Calculated properties

compound & space group & case & measured & functional & remark & result \\
\hline
D022 niobium trialuminide & I4/mmm, No. 139 & uniaxial [110] strain of -1% & - & DFT (PBEsol) & - & volume 15.5 Å³ per atom \\
δ′-NbN & P63/mmc & +2% biaxial strain in the (0001) plane & unstrained NbN (P63/mmc): volume 10.55 Å³/atom (diffraction) & DFT (r2SCAN) & - & volume 11.0 Å³ per atom \\
Ca2N & R-3m & at 3 GPa & - & DFT-LDA & - & density of states within about 0.2 eV of the Fermi level 0.314 states/eV per atom; mean Fermi velocity 4.312 10⁵ m/s \\
PdIn & Pm-3m & - & - & DFT (PBEsol) & - & volume 17.1 Å³ per atom \\
hexagonal N$_{2}$NbTi & P-6m2, No. 187 & - & - & MACE-MPA-0 (machine-learned potential) & - & bulk modulus 289 GPa \\
zincblende zinc sulfide & - & P = 9 GPa & ZnS (zincblende, F-43m) at ambient pressure: band gap 3.8 eV (direct) & B3LYP & - & calculated band gap 4.09 eV \\
cubic In$_{3}$N$_{4}$Ti & Pm-3m, No. 221 & - & - & DFT (PBE) & doubtful: it includes the strain energy of another functional's geometry & energy of formation 0.06 eV per atom \\
rhombohedral cadmium cyanamide & R-3m, No. 166 & - & - & DFT (PBEsol) & doubtful & mean lattice thermal conductivity at 300 K 6.210 W/(m K); lattice thermal conductivity along the c axis at 300 K 7.856 W/(m K) \\
B2 CaCd & - & - & - & DFT (r2SCAN) & - & bulk modulus 35 GPa \\
trigonal Al$_{3}$N$_{4}$Sc & P3m1, No. 156 & - & - & DFT (PBE) & - & volume 11.6 Å³ per atom \\
orthorhombic C$_{3}$Ta$_{2}$Ti & Immm, No. 71 & - & - & DFT (r2SCAN) & doubtful: it includes the strain energy of another functional's geometry & energy of formation -0.88 eV per atom \\
hexagonal AsBaLi & P-6m2, No. 187 & P = 0.5 GPa & - & DFT (PBEsol) & - & mean electron mass 0.12 electron masses \\
hcp magnesium & - & - & - & DFT (PBE) & - & density of states within about 0.2 eV of the Fermi level 0.381 states/eV per atom; mean Fermi velocity 9.950 10⁵ m/s \\
cubic beryllium telluride & F-43m, No. 216 & ε = +2% along [111], all other strain components zero & unstrained BeTe (zinc blende, F-43m): band gap 2.8 eV (300 K, indirect, optical reflection) & GW (G0W0 from PBE) & - & calculated band gap 2.73 eV \\
molybdenum & - & uniaxial [111] strain of +2% & Mo (bcc, Im-3m): electron–phonon coupling constant 0.41 (by McMillan's formula, Coulomb pseudopotential taken as 0.13); unstrained Mo (Im-3m): resistivity 5 μΩ cm (bulk), resistivity 5 μΩ cm & DFT (r2SCAN) & - & resistivity from phonons at 300 K (in the basal plane) 5.526 μΩ cm; resistivity from phonons at 300 K (along c) 5.554 μΩ cm; electron-phonon coupling constant λ 0.424; electrons' mean free path at 300 K 12.99 nm \\
tetragonal C$_{2}$HfTi & P4/nmm, No. 129 & - & - & DFT (PBEsol) & - & bulk modulus 251 GPa \\